bismuth selenobromide [P6₃mc] | DFT (LDA) | B0 27 GPa
carbon ditelluride [Cmce] | HSE06+D3(BJ) | calculated band gap 0.53 eV
Ba2Cu4Sn3Bi [P-4m2], +1% biaxial strain in the (100) plane | PET-MAD-S 1.6 (machine-learned potential) | average volume per atom 24.4 Å³/atom
HgZnSSe [P2/m], on the lattice of CdZnSSe | DFT-HSE06 | D(E) averaged from about 0.2 eV below to about 0.2 eV above EF 0.206 states/eV per atom
C₂₀H₁₄MnS₁₀ [P1̄] | LDA+U | max. atomic spin moment ms 4.367 μB
Lu2Ge2O5 [P-3m1], on the lattice of Sc2Ge2O5 | DFT-r2SCAN | harmonic average of the effective mass of holes over crystal directions 1.159 m₀ | median photon energy hν for optical transitions 5.340 eV
TaNbW2 [Pmmm] | DFT-PBEsol | D(E) averaged from about 0.2 eV below to about 0.2 eV above EF 0.692 states/eV per atom | mean Fermi velocity ⟨vF⟩ 6.796 10⁵ m/s
SiGe [P-6m2] | DFT-PBEsol | second-order elastic constant C33 188.0 GPa | second-order elastic constant C44 44.20 GPa | Voigt-Reuss-Hill Poisson ratio ν_VRH 0.219 | theoretical Vickers hardness (Hv, empirical model) 8.496 GPa | isotropic aggregate VP 6.303 km s⁻¹ | shear sound speed (polycrystalline) 3.780 km s⁻¹
α-carbon tetrafluoride [C2/c], at 3 GPa | HSE06+D3 (remark: doubtful: the pseudopotential, basis or grid may have caused an error) | average volume per atom 10.9 Å³/atom; vs lab value: CF4 (C2/c) at ambient pressure: volume 13.32 Å³/atom (diffraction)
Sc₄ZrFe₅ [P4/mmm], at 2 GPa | DFT-PBEsol | magnetization M 0.22 μ_B/atom
Mg₂Hg₃SSe₄ [R3m] | PET-OMat-S (machine-learned potential) | lowest optical-branch frequency at the BZ center (negative for an imaginary mode) 19.90 cm-1
In3S4 [R-3m] | SCAN+rVV10 | D(E) averaged from about 0.2 eV below to about 0.2 eV above EF 0.144 states/eV per atom
NbRuIrCu [Pmmm] | PET-OMAD-S (machine-learned potential) | B0 245 GPa
Bi2Te3-type indium(III) telluride, +2.25% shear strain between [1-100] and [11-20] | r²SCAN+D3(BJ) | mean nearest-neighbor separation 2.917 Å | shortest Te–neighbor distance in the first coordination shell 2.868 Å | maximum distance from Te to its first-shell neighbors 3.176 Å
ordered Sr₀.₂₅Ca₀.₇₅Po [Pm3̄m], +1.5% biaxial strain in the (110) plane | DFT-r2SCAN | calculated minimum direct band gap 1.829 eV
U4Te3O4 [I4/mmm], +3% uniaxial strain along [001] | MACE-MPA-0 (machine-learned potential) | elastic strain energy 3.683 meV/atom | applied uniaxial stress (σ > 0 for tension) 1.858 GPa
NiNb [Pm3̄m] | DFT-PBEsol (remark: without LO-TO splitting) | highest optical phonon frequency at Γ 135 cm-1
NbRhCu₄ [F4̄3m] | r²SCAN-L | enthalpy of formation -0.12 eV atom⁻¹
Y₃GeC [Pm3̄m], on the lattice of Y3SnC | PBEsol+SOC | D(E) averaged from about 0.2 eV below to about 0.2 eV above EF 0.470 states/eV per atom
Ce₂CuO₄ [I4/mmm] | DFT-PBEsol | B0 159 GPa
LiO2Br [P42/ncm], -2.4% biaxial strain in the (001) plane | rev-vdW-DF2 | calculated band gap 1.08 eV
NbSnPtS6 [P3m1], at 2 GPa | DFT (LDA) | average volume per atom 18.2 Å³/atom
MnBiO₄ [I4₁/amd], spins up-up-down-down | TASK | magnetization M 0.00 μ_B/atom
CdHg₄S₃Te₂ [Imm2] | DFT-r2SCAN (remark: without LO-TO splitting) | highest optical phonon frequency at Γ 243 cm-1
PuAl2 [Fd-3m] | PBEsol+SOC (remark: not the ground state) | magnetization M 1.67 μ_B/atom
WMo₂IrO₈ [P2/m] | DFT-r2SCAN (remark: doubtful) | mean distance d_avg of the 6 nearest atoms from the Ir site 2.022 Å
Ta₂NbGa₂ [P4/mbm] | DFT-PBEsol | enthalpy of formation -0.33 eV atom⁻¹
TaRhPdZn [I-4m2] | PET-OMat-S (machine-learned potential) | second-order elastic constant C44 88.65 GPa | Voigt-Reuss-Hill Poisson ratio ν_VRH 0.340
CdLaCuAsP [Cm] | DFT-PBEsol | average volume per atom 21.4 Å³/atom
Pb₂SnHgTe₄ [Cmmm] | DFT-r2SCAN | enthalpy of formation -0.31 eV atom⁻¹
CdI2-type hafnium diselenide, +1.5% uniaxial strain along [0001] | MACE-MPA-0+D3(BJ) (machine-learned potential) | average volume per atom 24.3 Å³/atom
AuAg4In [Cmmm] | PET-OMat-S (machine-learned potential) | lowest optical-branch frequency at the BZ center (negative for an imaginary mode) 56.79 cm-1